Simulation summary

- Ga4P3Sb (I-42m): GGA-PBEsol volume 21.9 Å³ per atom
- PdPtLa2P2 (P-6m2), +2% biaxial strain in (0001), no Poisson relaxation: SOGGA density of states within about 0.2 eV of the Fermi level 0.326 states/eV per atom, energy relative to the unstrained cell 16.03 meV/atom, mean in-plane stress, positive in tension 6.152 GPa
- TaTi3C2N2 (P-6m2): GGA-PBEsol lowest optical phonon at the zone centre (negative if imaginary) 107.8 cm⁻¹, resistivity from phonons at 300 K (in the basal plane) 38.55 μΩ cm, resistivity from phonons at 300 K (along c) 23.74 μΩ cm, electron-phonon coupling constant λ 0.590, electrons' mean free path at 300 K 4.711 nm
- InPd3 (Pmmn): GGA-PBEsol (remark: without LO-TO splitting) top optical phonon 211 cm⁻¹
- ScTe (P63/mmc), -0.8% biaxial strain in the (0001) plane: PET-OMat-S (machine-learned potential) volume 25.5 Å³ per atom [measured: unstrained ScTe (P63/mmc): volume 24.71 Å³/atom (293 K, diffraction)]
- AlYSi (Cmcm): AM05 density of states within about 0.2 eV of the Fermi level 0.338 states/eV per atom
- ZrMoSe3Te (P3m1), -1% biaxial strain in the (0001) plane: r2SCAN+rVV10 lattice constant a 3.482 Å, lattice constant c 13.54 Å, density 6.447 g/cm³, mean distance to the nearest neighbour 2.644 Å, shortest distance from Te to its first shell of neighbours 2.911 Å, longest distance from Te to its first shell of neighbours 2.911 Å
- AgAcPb2Se4 (I4/mmm): r²SCAN (remark: without LO-TO splitting) top optical phonon 159 cm⁻¹
- Pd2In2Sn (P-3m1): GGA-PBEsol bulk modulus 106 GPa
- InAl3Sb2As2 (Cm): MACE-MPA-0 (machine-learned potential) lowest optical phonon at the zone centre (negative if imaginary) 45.89 cm⁻¹
- ZnCd3S4 (P3m1): r²SCAN (remark: without LO-TO splitting) top optical phonon 325 cm⁻¹
- Sn2Ti3S5Se5 (P3m1), under an applied pressure of 2 GPa: HSE12 (remark: doubtful) computed band gap 0.44 eV
- Y2VSbO8 (I-4m2): r²SCAN hole mass (harmonic mean over directions) 4.164 m_e
- Bi2Mg2RbK (P4mm): LAK energy of formation -0.48 eV per atom
- TiAl2MgO6 (R3), uniaxial [0001] strain of -2.4%: PBEsol+DMFT largest lasting moment of a d shell in the paramagnet 0.000 μB, largest instantaneous moment of a d shell 1.157 μB
- MoTiW2Te8 (P-6m2), uniaxially strained by +1.5% along [11-20], zero transverse strain: rVV10 computed band gap 0.00 eV